crystal	space group	system	experimental value	method	computed lowest direct band-gap energy E_dir [eV]
GaIn3As4	Pmm2	-	In0.75Ga0.25As (alloy, F-43m): band gap = 0.57 eV (12 K, band-to-band photoluminescence peak)	mTASK	0.680
Hg4MgSTe4	I-4m2	at 4.5 GPa	-	DFT-HSE06	0.725
CuScSe2	Pnma	-	-	DFT-HSE06	1.956
monoclinic Cu2SiS3	-	+3% biaxial strain in the (001) plane	unstrained Cu2SiS3 (Cc): band gap = 2.56 eV (powder)	WC	1.041
SrCa5P3At3	Cm	at 3 GPa	-	DFT-HSE06	2.613
zircon-type VLaO4	-	-	-	DD-RSH-CAM	6.421
GeSiC2	R3m	+0.5% uniaxial strain along [0001]	-	B3LYP	3.615
K2SiCl6	Fm-3m	on the lattice of Rb2SiCl6	-	DFT-r2SCAN	3.683
beta-cristobalite-type GeO2	I-42d	+3% biaxial strain in the (001) plane	unstrained GeO2 (rutile, P42/mnm): band gap = 4.68 eV (10 K, optical absorption)	DFT-HSE06	5.925
Y2SSe2	Immm	+3% biaxial strain in the (100) plane	-	MVS	2.166
KB3S5	P1	+2.4% uniaxial strain along [010]	-	DFT (LDA)	2.533
zinc-blende CdS	-	+2% uniaxial strain along [110]	unstrained CdS (cubic, F-43m): band gap = 2.41 eV	DFT-HSE06	1.832
Zn2Mg3O5	I4/mmm	at 6 GPa	-	DFT-HSE06	5.156
Ag3PS4	Pmn2_1	-0.5% biaxial strain in the (100) plane	unstrained Ag3PS4 (Pmn21): optical gap = 2.43 eV (at room temperature, by diffuse reflectance)	optB88-vdW	1.055
In2BP3	I-4m2	+3% uniaxial strain along [001], other dimensions held	-	SOGGA	0.248
GeSi7	P-4m2	-4.5% uniaxial strain along [001], other dimensions held	-	TASK	0.550